First-principles data

Calculations on Cs₂Cu₃Se₃ (space group No. 8) with r2SCAN+rVV10, from the optical spectrum yield a Drude plasma energy ħω_p of 2.11 eV.
Calculations on MoO₃ (space group No. 46) with r2SCAN+rVV10 yield an average volume per atom of 13.4 A^3/atom. Experimentally, MoO3 (Pnma) has a volume of 12.69 Å³/atom (diffraction).
With phonons alone in PBEsol, at 300 K, we obtain for Ti₂Ge₂SbTe (space group No. 99) an electron mean free path λ (300 K) of 9.9 nm.
With r2SCAN+rVV10, we obtain for Cd₂AsCl₂ (space group No. 12) a density ρ of 4.82 g/cm³, an energy relative to the most stable decomposition products of 41 meV per atom and an E_coh per atom of 2.54 eV/atom.
With GGA-PBEsol, we obtain for ScZrRhZn (space group No. 216) a total magnetic moment per atom of 0.00 Bohr magnetons per atom.
With r²SCAN, we obtain for Ca₃C₃S (space group No. 11) (without spin polarization) a formation energy per atom of -0.77 eV/atom.
Calculations on PdBe₂ (space group No. 139) with r²SCAN yield an average volume per atom of 10.3 A^3/atom.
With r2SCAN, of the electrons alone, at long wavelengths, we obtain for LiF (space group No. 186) an index of refraction of 1.354 and a birefringence of 0.002. When LiF (Fm-3m) is measured, the refractive index is 1.3832 (at 1500 nm, 296.75 K).